Q: What does r²SCAN + SOC give for holes in PrCoAl4 (space group Pmma) (remark: The undoped crystal's own electrons and holes change the coefficient by 10 μV/K or more up to 10²¹ per cm³ at 300 K, up to 10²¹ at 600 K and up to 10²¹ at 900 K, and the second set's often at heavier doping and lower temperature too. Those values, of which some even have their sign reversed, hang on the overlap, and on giving electrons and holes the same relaxation time. In the DFT code and without spin-orbit coupling, HSE06 gives these bands no gap)?
A: The maximum PF/τ at 300 K is 0.43 ×10¹⁰ W/(m K² s), the maximum PF/τ at 600 K is 1.3 ×10¹⁰ W/(m K² s) and the maximum PF/τ at 900 K is 2.4 ×10¹⁰ W/(m K² s).

Q: What does r²SCAN+rVV10 and r²SCAN give for CuC6N2H4SCl (space group Ima2)?
A: The elastic modulus c11 is 110 GPa, the elastic modulus c12 is 10.8 GPa, the elastic modulus c13 is 10.7 GPa, the elastic modulus c22 is 26.3 GPa, the elastic modulus c23 is 12.3 GPa and the elastic modulus c33 is 28.2 GPa.

Task: estimate the r²SCAN result for clinoenstatite-type MgGeO3.
Answer: lattice dilation term of the bandgap temperature coefficient at 300 K -0.10 meV/K, implicit (lattice dilation) part of the zero-point bandgap correction -41 meV and implicit (lattice dilation) shift of E_g at 300 K from its static-lattice value -56 meV

Q: What does HSE06 give for the 3d5/2 core orbital of germanium in cristobalite-like GeSe2 (space group I-42d)?
A: The binding energy below the valence band edge is 29.39 eV.

Q: What does HSE06 + SOC give for mobile holes (h⁺) in K2H7P3O9 (space group P-1) (remark: The holes are so heavy that they may hop rather than move in bands, which the calculation assumes)?
A: The thermopower at 900 K for a doping level of 1e+18 cm⁻³ is 815 μV/K, the thermopower at 900 K for a doping level of 1e+19 cm⁻³ is 616 μV/K, the thermopower at 900 K for a doping level of 1e+20 cm⁻³ is 418 μV/K and the thermopower at 900 K for a doping level of 1e+21 cm⁻³ is 218 μV/K.

Task: estimate the r²SCAN result for CuAl (space group Pnma).
Answer: phonon energy at which the cumulative resistivity at 77 K reaches 50% of its total 12 meV

Q: What does r²SCAN give for MgTa2O6 (space group P321)?
A: The pressure coefficient of the highest-frequency mode is 4.0 cm-1/GPa, the Grueneisen coefficient of the highest-lying vibrational mode is 0.94, the lowest mode gamma of vibrations at 50 cm-1 or higher is -0.66 and the modulus of volume elasticity is 208 GPa.
Experiment gives MgTa2O6 (P42/mnm) a bulk modulus of 205.8 GPa (powder, high-pressure synchrotron X-ray diffraction).

Q: What does r²SCAN give for Nb2O3 (space group C2/c)?
A: The √⟨u²⟩ per Cartesian component for Nb at 298 K is 0.050 Å and the √⟨u²⟩ per Cartesian component for O at 298 K is 0.067 Å.